{"formula": "Si8C7Ge", "sg": "Pmm2", "case": "neutral vacant silicon site (Vac_Si) (site 3 of 6), 64-atom cell", "xc": "HSE06", "density of electronic states g(E) within roughly 0.4 eV on either side of the Fermi level [states/eV per atom]": 0.122}
{"formula": "francium chromium selenide FrCrSe2", "sg": "R-3m", "case": "(11-20)-oriented surface, 7.7 Å film", "xc": "LAK", "valence band maximum below the vacuum level [eV]": 3.34}
{"formula": "Mg-Ag-Zn compound MgAg2Zn", "sg": "Fm-3m", "xc": "r²SCAN", "atomic volume [Å³ per atom]": 16.6, "observed": "volume 16.78 Å³/atom (diffraction)"}
{"formula": "chalcopyrite CuGaTe2", "sg": "I-42d", "xc": "HSE06", "computed largest gap near EF [eV]": 1.403, "computed energy separation between the highest filled and lowest empty states [eV]": 1.403, "observed": "band gap 1.23 eV (chalcopyrite)"}
{"formula": "CeOsSi3", "sg": "I4mm", "case": "neutral Si vacancy (5-fold site), 25-atom cell, from the pure elements", "xc": "PBEsol", "ΔEf [eV]": 2.70}
{"formula": "NbWS4", "sg": "Cm", "case": "Ta substituting for Nb (site 1 of 2), 1 in 6", "xc": "r²SCAN+D3(BJ)", "cell length a [angstrom]": 5.624, "b-axis lattice constant [angstrom]": 3.247, "cell length c [angstrom]": 24.41, "mean dopant-site bond length (CN = 6) [angstrom]": 2.445, "ΔV/V (per-atom volumes) [%]": 0.065}
{"formula": "indium aluminum oxide InAlO3", "sg": "R3", "case": "aluminum-site zinc (Zn_Al) (site 2 of 2), 1 in 8", "xc": "BEEF-vdW", "M_tot per cell [Bohr magnetons]": 0.999, "highest spin moment of any atom [Bohr magnetons]": 0.129}
{"formula": "titanium nitride Ti2N", "sg": "P-3m1", "case": "nitrogen-site oxygen (O_N), 1 in 9", "xc": "r²SCAN", "density of electronic states g(E) within roughly 0.4 eV on either side of the Fermi level [states/eV per atom]": 0.728}
{"formula": "scandium platinum germanide Sc2Pt5Ge", "sg": "Pbam", "case": "scandium-site zirconium (Zr_Sc), 1 in 8", "xc": "r²SCAN", "cell length a [angstrom]": 5.668, "b-axis lattice constant [angstrom]": 11.36, "cell length c [angstrom]": 3.991, "mean dopant-site bond length (CN = 12) [angstrom]": 2.852, "ΔV/V (per-atom volumes) [%]": 0.579}
{"formula": "calcium zirconium oxide Ca2Zr3O8", "sg": "C2/m", "xc": "LDA", "remark": "doubtful: it includes the strain energy of another functional's geometry", "E_f [eV/atom]": -3.76}
{"formula": "Chevrel phase CaMo6S8", "case": "sulfur-site chlorine (Cl_S) (next to 1 Ca and 3 Mo), 1 in 16", "xc": "r²SCAN+SOC", "remark": "doubtful: it includes the strain energy of another functional's geometry", "substitutional energy [eV]": -0.38}
{"formula": "strontium yttrium oxide SrY2O4", "sg": "Cmcm", "case": "strontium-site sodium (Na_Sr), 1 in 4", "xc": "HSE06", "computed largest gap near EF [eV]": 4.339, "computed energy separation between the highest filled and lowest empty states [eV]": 0.000, "M_tot per cell [Bohr magnetons]": 1, "highest spin moment of any atom [Bohr magnetons]": 0.189, "observed": "undoped SrY2O4 (Pnma): band gap 6.1 eV (vacuum-ultraviolet reflectance)"}
{"formula": "Pt-Ag compound Pt4Ag", "sg": "R-3m", "case": "neutral vacant platinum site (Vac_Pt) (next to 12 Pt), 35-atom cell, Ag-rich", "xc": "HSE06", "remark": "doubtful: it includes the strain energy of another functional's geometry", "ΔEf [eV]": 0.64}
{"formula": "Na3GaI4", "sg": "I4/mmm", "case": "(100) surface, 12.8 Å film", "xc": "HSE06", "E_vac − E_CBM [eV]": 2.11}
{"formula": "FrZnI3", "sg": "Cmc21", "case": "(110) surface, 14.5 Å film", "xc": "r²SCAN", "E_vac − E_CBM [eV]": 1.92}
{"formula": "AgAlSiSe4", "sg": "I-4", "xc": "LDA", "computed largest gap near EF [eV]": 1.613, "computed energy separation between the highest filled and lowest empty states [eV]": 1.613}
{"formula": "scandium silver selenide ScAgSe2", "sg": "R3m", "case": "selenium-site tellurium (Te_Se) (6-fold site), 1 in 14", "xc": "PBEsol", "substitutional energy [eV]": 0.62}
{"formula": "Hf3ZrO8", "sg": "I-42m", "case": "Bi substituting for Zr, 1 in 5", "xc": "r²SCAN", "cell length a [angstrom]": 5.084, "cell length c [angstrom]": 10.47, "mean dopant-site bond length (CN = 4) [angstrom]": 2.180, "ΔV/V (per-atom volumes) [%]": 1.169}
{"formula": "InGa3N2As2", "sg": "Cm", "case": "(010) surface, 7.2 Å film", "xc": "HSE03", "computed VBM–CBM gap [eV]": 0.79}
{"formula": "SrV3O7", "sg": "Pmmn", "case": "Fe substituting for V (10-fold site), 16.7% Fe", "xc": "PBEsol+U+SOC", "computed largest gap near EF [eV]": 1.171, "computed energy separation between the highest filled and lowest empty states [eV]": 1.171}
{"formula": "BaSrCa2Sb2O", "sg": "Imm2", "xc": "PBEsol", "bulk modulus B [GPa]": 40}
{"formula": "YbH2O2Cl", "sg": "P2_1/m", "case": "(0 1 0)-oriented surface, 5.3 Å film", "xc": "r²SCAN", "geometric slab thickness excluding atomic radii [angstrom]": 6.147, "shortest interatomic distance [angstrom]": 0.960}
{"formula": "Fe-Co-Pd-Ni compound FeCo2PdNi4", "sg": "P-4m2", "case": "neutral iron-on-nickel antisite defect (Fe_Ni) (next to 4 Co, 4 Ni and 4 Pd), 32-atom cell", "xc": "r²SCAN+rVV10", "density of electronic states g(E) within roughly 0.4 eV on either side of the Fermi level [states/eV per atom]": 0.749, "spin polarisation near the Fermi level [%]": -64.09, "M_tot per cell [Bohr magnetons]": 41.55, "highest spin moment of any atom [Bohr magnetons]": 3.191}
{"formula": "titanium niobium germanide TiNb4Ge3", "sg": "I4/mcm", "case": "(1 0 1)-oriented surface, 11.2 Å film", "xc": "PET-OMAD-S (machine-learned potential)", "specific surface energy [J m⁻²]": 2.00}